DFT results

compound & symmetry & system & theory & remark & result & experimental value \\
\hline
Au2AgIn2Sn & P-4m2 & - & HSE12s & - & V/N 23.4 Å³/atom & - \\
rubidium dichloroiodide & No. 194 & - & GGA-PBEsol & - & static dielectric constant 5.4 & - \\
TiCu2Al & No. 225 & +1.5% strain applied along the [110] axis & r²SCAN & - & V/N 13.4 Å³/atom & unstrained TiCu2Al (Fm-3m): volume 13.66 Å³/atom (diffraction) \\
kotulskite (PdTe) & P63/mmc & -2.25% uniaxial strain along [0001] & r²SCAN & - & mean lateral strain ε_lat 0.727 % & - \\
RbMgAgTe2 & No. 119 & - & r²SCAN & doubtful: two programs disagree under PBEsol & extraordinary minus ordinary refractive index -0.150 & - \\
chalcopyrite CuBSe2 & I-42d & -1.5% uniaxial strain along [001] & PBEsol+D3 & - & calculated bandgap energy 1.44 eV & - \\
R-niobium pentoxide & No. 12 & -2% strain applied along the [010] axis & r²SCAN & - & lowest optical-branch frequency at the BZ center (negative for an imaginary mode) 122.1 1/cm; average electronic part of the relative permittivity 4.689; isotropically averaged refractive index n(λ → ∞) 2.165 & unstrained Nb2O5 (B, C2/c): refractive index 2.64 (at 632.8 nm) \\
Cd3ZnS3Te & No. 6 & -0.5% (010) biaxial strain & MN15-L & - & calculated bandgap energy 1.32 eV & - \\
ZrNb2Pt & No. 131 & - & GGA-PBEsol & - & calculated bandgap energy 0.00 eV & - \\
Al4NAs2Sb & No. 82 & fixed Ga4NAs2Sb cell & HSEsol+SOC & - & calculated bandgap energy 0.56 eV & - \\
In4Se3S & No. 160 & pressurized to 1.5 GPa & HSE06+D3(BJ) & - & calculated direct band gap 1.301 eV & - \\
KTl2InBr4 & No. 10 & -2.4% (100) biaxial strain & PET-OMat-S (machine-learned potential) & - & energy difference ΔE with respect to the unstrained lattice 2.435 meV per atom; mean in-plane stress σ∥ (positive = tensile) -0.436 GPa & - \\
Sn5Ge4Pb3 & No. 8 & - & LDA & - & V/N 30.0 Å³/atom & - \\
BaB2HfO6 & No. 148 & - & r²SCAN & - & electron band mass 1.19 m₀ & - \\
lithium hexafluorosilicate & No. 162 & - & DD-RSH-CAM & - & calculated bandgap energy 16.21 eV & - \\
CaTi2Ir2 & No. 139 & - & SevenNet-l3i5 (machine-learned potential) & - & lowest optical-branch frequency at the BZ center (negative for an imaginary mode) 77.77 1/cm & - \\
BeCdPb2Bi4 & No. 82 & - & SG4 & - & electronic density of states near the Fermi level (within about 0.2 eV) 0.252 states/eV per atom & - \\
Pd9CdIn2 & No. 164 & - & HSE12 & - & electronic density of states near the Fermi level (within about 0.4 eV) 0.474 states/eV per atom; ΔH_mix relative to Pd3In (Pm-3m) and Pd3Cd (Pm-3m) -2.024 meV per atom & - \\
molybdenum ditelluride & No. 187 & - & vdW-DF-cx & doubtful: it includes the strain energy of another functional's geometry & ΔHf -0.25 eV atom⁻¹ & MoTe2 (P21/m): formation enthalpy -84 kJ/mol, or -0.2902 eV/atom (powder, 298.15 K, quoted from O'Hare and Hope) \\
Au2In3Sb & No. 115 & - & GGA-PBEsol & - & ΔHf -0.18 eV atom⁻¹ & - \\
Nb5Mo3 & No. 123 & pressurized to 6 GPa & GGA-PBEsol & without LO-TO splitting & highest phonon wavenumber at q = 0 (without LO–TO splitting) 267 1/cm & - \\
cubic cesium cadmium chloride & No. 221 & +1.5% (001) biaxial strain & r²SCAN & without LO-TO splitting & highest phonon wavenumber at q = 0 (without LO–TO splitting) 247 1/cm & - \\
Cu2CdGeTe2Se2 & No. 5 & - & r²SCAN & - & average of the 4 shortest interatomic distances from the Cu site 2.494 angstrom & - \\
L12 TaIr3 & Pm-3m & at 4 GPa & GGA-PBEsol & - & V/N 14.5 Å³/atom & TaIr3 (Pm-3m) at ambient pressure: volume 14.67 Å³/atom (diffraction) \\